Calculated properties

Q: What does r2SCAN meta-GGA give for Mg2HgZn3Se6 (P3m1, #156)?
A: The hole mass (harmonic mean over directions) is 0.375 m_e.

Task: estimate the HSE06 hybrid DFT result for MgCdSe2 (R3m).
Answer: calculated band gap 2.16 eV

Q: What does r2SCAN+rVV10 give for Ba3Sc4O9 (R-3, #148) ((11-20) in-plane biaxial strain of +4.5%)?
A: The calculated smallest direct gap is 3.808 eV.

Task: estimate the DFT-LDA result for CeAu2Cd (Fm-3m, #225) (remark: doubtful: the average over energy may be far from the value at the Fermi level itself, and can even change the other way).
Answer: density of states within about 0.2 eV of the Fermi level 2.127 states/eV per atom

Q: What does PET-OMAD-S (machine-learned potential) give for MoSi2-type Ti2Pd (I4/mmm, #139) (uniaxial strain ∥ [100]: -0.75%)?
A: The lowest optical phonon at the zone centre (negative if imaginary) is 157.3 cm⁻¹.

Task: estimate the HSE06 hybrid DFT result for V4SiC2S (P-6m2, #187).
Answer: calculated band gap 0.00 eV

Task: estimate the PET-MAD-S 1.6 (machine-learned potential) result for kotulskite (PdTe) (P63/mmc) (-1.2% biaxial strain in the (10-10) plane).
Answer: volume 21.7 Å³ per atom
Measurements on unstrained PdTe (P63/mmc) find a volume of 21.17 Å³/atom (diffraction).

Q: What does TPSS give for LaAlS2 (P21/m)?
A: The electron effective mass is 0.40 electron masses.

Q: What does HSE06 hybrid DFT give for HgAl4As4S (R3m, #160)?
A: The formation energy is -0.59 eV per atom.

Q: What does vdW-DF2 give for CaScZn4 (Pmmm, #47) (+2% biaxial strain in (001), no Poisson relaxation)?
A: The density of states within about 0.2 eV of the Fermi level is 0.725 states/eV per atom, the energy relative to the unstrained cell is 6.056 meV/atom and the mean in-plane stress, positive in tension is 2.347 GPa.

Q: What does r2SCAN meta-GGA give for NbS (P-6m2, #187)?
A: The density of states within about 0.2 eV of the Fermi level is 0.598 states/eV per atom, the mean Fermi velocity is 5.771 10⁵ m/s, the Drude plasma energy (mean over directions) is 6.049 eV, the Drude plasma energy (in the basal plane) is 5.477 eV, the Drude plasma energy (along c) is 7.055 eV and the resistivity times mean free path, ρλ (mean over directions) is 8.331 10⁻¹⁶ Ω m².

Task: estimate the r2SCAN+D3(BJ) result for AsCl2Br (P1, #1) (under 6 GPa pressure).
Answer: volume 23.4 Å³ per atom

Task: estimate the HSE12+SOC result for LuTi2Ga4 (I4/mmm, #139) (uniaxial strain ∥ [001]: +1.2%).
Answer: density of states within about 0.2 eV of the Fermi level 0.420 states/eV per atom, energy relative to the unstrained cell 1.402 meV/atom and uniaxial stress, positive in tension 1.555 GPa

Task: estimate the HISS result for W2V2Si3Ge (Pm, #6).
Answer: calculated band gap 0.00 eV

Q: What does r2SCAN+rVV10 give for ordered Sn0.25Si0.75 (P3m1, #156) (fixed GeSi3 cell)?
A: The density of states within about 0.4 eV of the Fermi level is 0.104 states/eV per atom.

Task: estimate the r2SCAN meta-GGA result for Pb2CdSnTe4 (R-3m, #166).
Answer: calculated band gap 0.33 eV

Q: What does r2SCAN+SOC give for TaTiC (Cm, #8)?
A: The density of states within about 0.2 eV of the Fermi level is 0.686 states/eV per atom.

Task: estimate the DFT-LDA result for SnNb2O6 (C2/c, #15).
Answer: calculated smallest direct gap 1.863 eV

Task: estimate the WC result for Al5N2As3 (Cm, #8).
Answer: density of states within about 0.2 eV of the Fermi level 0.045 states/eV per atom

Task: estimate the PET-MAD-S 1.6 (machine-learned potential) result for ordered Sn0.25Ge0.75Se2 (P-4, #81).
Answer: volume 28.9 Å³ per atom

Task: estimate the DFT-LDA result for Pt2Au (P-3m1).
Answer: density of states within about 0.2 eV of the Fermi level 1.154 states/eV per atom and mean Fermi velocity 4.238 10⁵ m/s

Task: estimate the HSE06 hybrid DFT result for Li2Ga2Se3Te (C2).
Answer: formation energy -0.96 eV per atom

Task: estimate the r2SCAN meta-GGA result for In2Ga2AsSbP2 (Pm) (at 0.5 GPa).
Answer: volume 25.4 Å³ per atom

Q: What does rMS-RPBEl give for chalcopyrite AgInTe2 (under 1.5 GPa pressure)?
A: The volume is 33.1 Å³ per atom.
In experiments on AgInTe2 (I-42d) at ambient pressure, the volume is 33.02 Å³/atom (diffraction).